α-lithium gallate, -1.5% uniaxial strain along [0001] by PET-OMat-S (machine-learned potential) -> volume per atom 9.1 Å³ per atom [experiment: unstrained LiGaO2 (Pna21): volume 10.75 Å³/atom (diffraction)]
ReMoO6 (space group P6/mmm), +3% biaxial strain in the (10-10) plane by PET-MAD-S 1.6 (machine-learned potential) -> volume per atom 15.4 Å³ per atom
titanium aluminide (TiAl) (space group P-6m2), -1% biaxial strain in the (0001) plane by GGA-PBE -> volume per atom 16.5 Å³ per atom
tantalum phosphide (TaP) (space group P-6m2) by PET-OMat-S (machine-learned potential) -> K_0 197 GPa [experiment: TaP (I41md): bulk modulus 225 GPa (synchrotron XRD in a diamond anvil cell)]